Calculated properties

crystal	symmetry	system	functional	result	experiment
GeAs2	P-421m, #113	-	HSE06	calculated band gap 1.4 eV	GeAs2 (orthorhombic GeAs2 type, Pbam): band gap = 1.06 eV
TiNb6V4O14	C2/c, #15	(001) surface	r2SCAN+U	surface formation energy 1.6 J/m2	-
Lu4C3	I-43d, #220	temperature: 300	r2SCAN+rVV10	lattice contribution to the c-axis thermal conductivity at room temperature from Boltzmann transport theory at the r2SCAN level 6.31 W m-1 K-1	-
MgSc2S3	Immm, #71	-	r2SCAN+rVV10	width of the transparency window above the lowest plasmon 1.23 eV; spectral width of the hyperbolic region 0.00 eV; chroma C* 68; L* colour parameter 66; CIELAB a* 11; CIE b* 67	-
Ba3Ni2O6	R-3c, #167	-	r2SCAN+U	modulus of elasticity in shear 52 GPa; elastic modulus (E) 135 GPa	-
SnSiO4	Cmcm, #63	-	r2SCAN	total magnetic moment per atom 0.0 μ_B/atom	-
MoP2S2	P3m1, #156	-	HSE06	calculated band gap 1.1 eV	-
Cu3Sn2Sb	P63/mmc, #194	-	r2SCAN	bulk modulus 90 GPa	-
B6TeO12	R-3, #148	-	HSE06	formation energy -2.1 eV atom⁻¹	-
BaTi2O5	Cmcm, #63	(001) surface	r2SCAN	surface formation energy 0.8 J/m2	-
Zr6Ti2Re	R-3	(0001) surface	r2SCAN	E_vac − EF 3.1 eV	-
NiPt3O4	Fmmm	-	r2SCAN+U	total magnetic moment per atom 0.0 μ_B/atom	-
Cs2SiP2	Ibam, #72	-	r2SCAN	volume 33 Å^3/atom	volume = 32.66 Å³/atom (diffraction)
In6Ga4Te25	C2/m	-	r2SCAN+rVV10	formation energy -0.3 eV atom⁻¹	-
Hf3V4O16	P-4m2, #115	NSP calculation	r2SCAN+U	formation energy -2.9 eV atom⁻¹	-
TiB2O5	Amm2, #38	(100) surface	r2SCAN	surface formation energy 0.2 J/m2	-